How well do first-principles methods describe CaSc2S4 (Pnma)?

### Volume
| source | value | notes |
|---|---|---|
| r2SCAN meta-GGA | 20.77 Å³/atom | calculated |
| r²SCANh | 20.73 Å³/atom | calculated |
| r²SCAN+rVV10 | 20.54 Å³/atom | calculated |
| experiment | 20.63 Å³/atom | diffraction |